W$_3$GeSi$_5$ [Imm2, No. 44] by DFT-PBE => electronic DOS in a window of about ±0.4 eV centered on the Fermi energy 0.162 states/eV per atom
hafnium zirconate [P2$_1$/c, No. 14], (010)-oriented surface, 9.7-Å-thick slab by DFT-PBEsol => VBM depth below vacuum 7.7 eV
Tl$_4$SeS$_3$ [Fmm2, No. 42] by rev-vdW-DF2 => volume 27 Å3/atom
ZnTe [F-43m], (110) surface, 4.4 Å film by DFT-r2SCAN => nearest-neighbor distance averaged over all atoms 2.567 Å, distance between the top and bottom atomic planes of the slab 2.595 Å, shortest nearest-neighbor distance 2.567 Å
Cu3Se2 [P-421m] by RPBE (remark: doubtful: the average over energy may be far from the value at the Fermi level itself, and can even change the other way) => electronic DOS in a window of about ±0.4 eV centered on the Fermi energy 0.556 states/eV per atom
silver tantalate [R$\bar{3}$c, No. 167], Mo incorporated on the Ta sublattice, substituted fraction x = 1/8 by DFT (LDA) (remark: doubtful: it includes the strain energy of another functional's geometry) => substitution energy E$_{sub}$ 3.6 eV
ScZnAlO$_4$ [R3m, No. 160], (11$\bar{2}$0)-oriented surface, 8.0-Å-thick slab by DFT-PBEsol => nearest-neighbor distance averaged over all atoms 1.889 Å, distance between the top and bottom atomic planes of the slab 6.684 Å, shortest nearest-neighbor distance 1.778 Å
tiemannite (mercury(II) selenide) by DFT-PBEsol (remark: doubtful) => Hill-averaged shear modulus G$_H$ 12.13 GPa, Hill-averaged Young's modulus 33.74 GPa, elastic stiffness coefficient c$_{11}$ 59.28 GPa, elastic stiffness coefficient c$_{12}$ 47.94 GPa, elastic stiffness coefficient c$_{44}$ 20.05 GPa, Poisson's ratio (Voigt–Reuss–Hill average) 0.391 [measured: shear modulus 14.8 GPa (isotropic average of measured elastic constants), C11 62.2 GPa (zinc blende, 292 K, ultrasound), C12 44 GPa (cubic), C44 22 GPa (cubic), Poisson's ratio 0.361 (isotropic average of measured elastic constants)]
BaI2 [P31m], neutral I vacancy (11-fold site), 27-atom cell by DFT-HSE06 => calculated largest gap near E$_F$ 3.372 eV, calculated occupied-unoccupied gap 0.354 eV, net spin magnetic moment per cell 1 μB, maximum spin magnetic moment on a single atom 0.014 μB
SnSi4C5 [R3m] by DFT-PBE (remark: doubtful: it includes the strain energy of another functional's geometry) => E$_{form}$ 0.1 eV atom⁻¹
GeSnO$_4$ [C2, No. 5] by DFT-PBEsol => crystal density 3.537 g cm⁻³, nearest-neighbor distance averaged over all atoms 1.820 Å, a-axis lattice constant 12.98 Å, length of lattice vector b 5.204 Å, c 9.598 Å, angle β between the conventional lattice vectors a and c 132.3 degrees
MnCoNi$_6$ [P4/mmm, No. 123], neutral antisite Mn on the Co sublattice, 32 atoms/cell by DFT-PBE => electronic DOS in a window of about ±0.4 eV centered on the Fermi energy 1.123 states/eV per atom, spin polarization P close to the Fermi level -39.90 %, net spin magnetic moment per cell 37.77 μB, maximum spin magnetic moment on a single atom 3.297 μB
AsSbSTe$_2$, neutral missing S atom in a sheet, +1.5% in-plane biaxial strain, 35-atom supercell by DFT-PBEsol => z$_{max}$ − z$_{min}$ of the atomic positions 6.748 Å, mean outward displacement of first-shell atoms from the defect site -0.004 Å, max. displacement of host atoms 0.187 Å
LiNO2 (110) surface [Imm2], thickness t = 13.9 Å by DFT-PBE => EA 4.2 eV
BiSbTe$_3$ [C2/m, No. 12], 2D form, 1L by PBEsol+D3(BJ) => calculated E$_{gap}$ 0.8 eV
TaWS$_4$ [Pmma, No. 51], 2D form, 1L by PBE+D3(BJ) => electronic DOS in a window of about ±0.2 eV centered on the Fermi energy 0.429 states/eV per atom
α-lithium aluminium oxide, (11$\bar{2}$0)-oriented surface, 12.7-Å-thick slab by PW91 (remark: doubtful: it includes the strain energy of another functional's geometry) => surface energy 2.0 J/m²
cuprite red copper oxide, neutral interstitial F atom, 24 atoms/cell by DFT-HSE06 => calculated occupied-unoccupied gap 0.000 eV, maximum spin magnetic moment on a single atom 0.176 μB
matlockite (PbFCl) by LAK => calculated direct band gap 4.219 eV [measured: optical gap 4.59 eV (single crystal, transmission edge)]
Al$_4$P$_3$N [P$\bar{4}$3m, No. 215] by DFT-PBE => directionally averaged hole effective mass (harmonic mean) 0.409 m0, Hill-averaged shear modulus G$_H$ 57.64 GPa, Hill-averaged Young's modulus 144.4 GPa, max. Γ phonon freq. (computed cell) 499.1 1/cm, Poisson's ratio (Voigt–Reuss–Hill average) 0.253, Vickers hardness predicted by an empirical model 8.704 GPa
GeSiC2 [P3m1] by GFN1-xTB (tight binding) => calculated E$_{gap}$ 2.9 eV
La$_3$Ag$_2$Au$_2$Sn$_4$ [Imm2, No. 44] by DFT-PBEsol => crystal density 9.331 g cm⁻³, nearest-neighbor distance averaged over all atoms 2.901 Å, a-axis lattice constant 4.693 Å, length of lattice vector b 15.60 Å, c 7.299 Å, Ag–neighbour distance averaged over the 5 closest atoms 2.830 Å
Ge$_3$Si$_3$N$_8$ [Pm, No. 6] by DFT-r2SCAN => E$_{form}$ -0.7 eV atom⁻¹
OSSc2Se [P63mc, hexagonal] by DFT-PBEsol (remark: doubtful) => static dielectric constant ε$_0$ 24
Ag2AlGaTe4 [I-4], neutral Ag vacancy (site 2 of 2), 32-atom cell, from the pure elements by PET-OMAD-S+D3(BJ) (machine-learned potential) => formation energy 0.0 eV
LiBSiO$_4$ [I$\bar{4}$, No. 82], Ni incorporated on the B sublattice, substituted fraction x = 1/5 by DFT-r2SCAN => net spin magnetic moment per cell 3 μB, maximum spin magnetic moment on a single atom 1.899 μB
L12 TiCo$_3$ by DFT-PBEsol => a-axis lattice constant 3.554 Å, crystal density 8.314 g cm⁻³, nearest-neighbor distance averaged over all atoms 2.513 Å, shortest nearest-neighbor distance 2.513 Å [measured: a = 3.571 Å (diffraction)]
alpha-potassium acid fluoride [I4/mcm, No. 140] by DFT-PBE => calculated direct band gap 7.339 eV
In$_4$Al$_3$GaSb$_8$ [I$\bar{4}$m2, No. 119] by DFT-PBEsol => E$_{form}$ -0.1 eV atom⁻¹
rutile hafnium(IV) oxide, (001)-oriented surface, 8.0-Å-thick slab by DFT-PBE (remark: doubtful: it includes the strain energy of another functional's geometry) => surface energy 2.2 J/m²
rutile chromium(IV) oxide [P4$_2$/mnm, No. 136], (100)-oriented surface, 6.6-Å-thick slab by DFT-PBEsol => electronic DOS in a window of about ±0.2 eV centered on the Fermi energy 0.411 states/eV per atom, spin polarization P close to the Fermi level 99.79 %, maximum spin magnetic moment on a single atom 2.236 μB
MnFe$_2$ [Fmmm, No. 69] by MEAM (force field) (remark: without LO-TO splitting) => highest phonon wavenumber at q = 0 (without LO–TO splitting) 247 1/cm